{"formula": "Al2O3", "sg": "R3m", "xc": "SevenNet-0 (machine-learned potential)", "E_f [eV atom⁻¹]": -2.95, "expt.": "Al2O3 (α, R-3c): formation enthalpy = -1675.7 kJ/mol"}
{"formula": "Ge2Ru2Th", "sg": "#139", "xc": "PET-OMat-S (machine-learned potential)", "average volume per atom [Å3/atom]": 18.5}
{"formula": "diamond (carbon)", "case": "under biaxial strain of -2% in the (001) plane", "xc": "LDA (VWN)", "CBM effective mass [m0]": 0.40, "expt.": "unstrained C (diamond, Fd-3m): electron mass = 0.386 m_e (single crystal, conductivity, time-resolved cyclotron resonance)"}
{"formula": "C3Ge5", "sg": "#215", "xc": "PBE", "minimum optical phonon frequency ω_min at the Γ point (imaginary modes negative) [1/cm]": 136.1}
{"formula": "GeSi2", "sg": "#156", "xc": "PBEsol", "Debye characteristic temperature from elastic data [K]": 497.1}
{"formula": "ordered Mg0.5Zn0.5Se", "sg": "#65", "xc": "PBE+D3", "remark": "doubtful", "minimum optical phonon frequency ω_min at the Γ point (imaginary modes negative) [1/cm]": 36.10}
{"formula": "Cd2Mg3S3Se3Zn", "sg": "#8", "case": "ε_[010] = +1.5%, uniaxial", "xc": "HSE06@PBE", "calculated smallest valence-to-conduction band gap at the same k-point [eV]": 2.593}
{"formula": "AuP2Tl", "sg": "#160", "xc": "PBE+D4", "average volume per atom [Å3/atom]": 24.0}
{"formula": "ordered W0.5Mo0.5O2", "sg": "#8", "case": "4 GPa", "xc": "HSE06@PBE", "calculated bandgap [eV]": 1.60}
{"formula": "tetragonal BaNi2As2", "sg": "I4/mmm", "xc": "PBE", "electronic DOS in a window of about ±0.2 eV centered on the Fermi energy [states/eV per atom]": 0.768}
{"formula": "Sn2Al", "sg": "I4/mmm", "case": "-3% uniaxial strain along [110]", "xc": "SevenNet-l3i5 (machine-learned potential)", "elastic strain energy [meV atom⁻¹]": 0.648, "uniaxial stress (tension positive) [GPa]": -0.269}
{"formula": "Li2NbO6Sb", "sg": "#148", "xc": "PBEsol", "unit-cell edge length a [Å]": 5.150, "unit cell dimension c [Å]": 13.74, "ρ_calc [g/cm3]": 5.125, "mean NN distance [Å]": 1.972, "shortest Li–X distance (X in the first shell) [Å]": 1.969, "longest Li bond length in the first coordination shell [Å]": 1.969}
{"formula": "Li4O8SeTe", "sg": "#38", "case": "under biaxial strain of +3% in the (001) plane", "xc": "PBEsol", "calculated smallest valence-to-conduction band gap at the same k-point [eV]": 2.589}
{"formula": "4H-tin(IV) sulfide", "case": "biaxially strained by +1.6% in the (0001) plane, cell otherwise fixed", "xc": "GW (G₀W₀@PBE)", "calculated bandgap [eV]": 1.84, "expt.": "unstrained SnS2 (4-layer polytype, P63mc): band gap = 2.22 eV (optical absorption)"}
{"formula": "ordered WS0.5Se1.5", "case": "sheet, +3% in-plane uniaxial strain perpendicular to the shortest lattice vector, other dimensions fixed", "xc": "PBE", "calculated smallest valence-to-conduction band gap at the same k-point [eV]": 1.416}
{"formula": "PbSiC2", "sg": "R3m", "case": "-1% biaxial strain in the (0001) plane", "xc": "PBE", "average volume per atom [Å3/atom]": 14.1}
{"formula": "MoTaW", "sg": "#107", "xc": "SCAN", "electronic DOS in a window of about ±0.2 eV centered on the Fermi energy [states/eV per atom]": 0.365, "⟨vF⟩ [10⁵ m/s]": 8.650}
{"formula": "AlInMgO4", "sg": "#160", "case": "sheared by +3% between the [11-20] and [0001] axes", "xc": "PBE", "calculated bandgap [eV]": 2.45}
{"formula": "h-tungstic oxide", "sg": "#191", "xc": "PBE", "elastic stiffness constant C33 [GPa]": 559.1, "elastic stiffness constant C44 [GPa]": 59.07, "polycrystalline Poisson's ratio ν (Hill average)": 0.237, "polycrystalline P-wave velocity [km s⁻¹]": 7.229, "vt (polycrystal) [km s⁻¹]": 4.243, "Debye characteristic temperature from elastic data [K]": 562.9, "expt.": "WO3 (phase not stated): Debye temperature = 380 K (1 to 55 K, calorimetric, heat capacity)"}
{"formula": "AsSbSeTe2", "sg": "P21/m", "xc": "LDA", "average volume per atom [Å3/atom]": 27.5}
{"formula": "ordered ZnSn0.5Si0.25Ge0.25O3", "sg": "#146", "case": "10 GPa", "xc": "r²SCAN", "CBM effective mass [m0]": 0.27}
{"formula": "AsBa2InO6", "sg": "#123", "xc": "PET-OMat-S (machine-learned potential)", "minimum optical phonon frequency ω_min at the Γ point (imaginary modes negative) [1/cm]": -354.5}
{"formula": "O6SnSr2Ti", "sg": "#123", "case": "2.5 GPa", "xc": "PBEsol", "average volume per atom [Å3/atom]": 12.4}
{"formula": "MgLa2Ge2", "sg": "P4/mbm", "xc": "PET-OMat-S (machine-learned potential)", "average volume per atom [Å3/atom]": 26.2}
{"formula": "ordered InAl0.5Ga0.5O3", "sg": "#8", "xc": "PBE+D3(BJ)", "calculated bandgap [eV]": 2.18}
{"formula": "ordered MgS0.25Se0.75", "sg": "#9", "xc": "HSE06@PBE", "calculated bandgap [eV]": 3.69}
{"formula": "zinc silicon nitride (ZnSiN2)", "sg": "#160", "xc": "r²SCAN+rVV10", "calculated smallest valence-to-conduction band gap at the same k-point [eV]": 1.050}
{"formula": "In2GaSb3", "sg": "I-4m2", "xc": "PET-OMat-S (machine-learned potential)", "average volume per atom [Å3/atom]": 34.3}
{"formula": "Al4As3Ga2Sb3", "sg": "#8", "case": "sheared by +2.25% between the [100] and [010] axes", "xc": "BLYP", "remark": "doubtful: the gap is so narrow that the bands may be crossed or inverted", "calculated smallest valence-to-conduction band gap at the same k-point [eV]": 0.062}
{"formula": "Cs2Ge2Cl3Br3", "sg": "P-4m2", "xc": "PBEsol", "calculated bandgap [eV]": 0.44}
{"formula": "rock-salt LaS", "sg": "Fm-3m", "xc": "MACE-MPA-0 (machine-learned potential)", "arithmetic mean of the Voigt and Reuss shear moduli [GPa]": 39.33, "Young's modulus (Voigt–Reuss–Hill average) [GPa]": 101.6, "elastic stiffness constant C11 [GPa]": 187.7, "elastic stiffness constant C12 [GPa]": 28.07, "elastic stiffness constant C44 [GPa]": 23.44, "polycrystalline Poisson's ratio ν (Hill average)": 0.292}
{"formula": "lutetium trifluoride (LuF3)", "sg": "#164", "case": "ε_[0001] = -2.4%, uniaxial", "xc": "r²SCAN", "elastic strain energy [meV atom⁻¹]": 8.231, "uniaxial stress (tension positive) [GPa]": -8.586}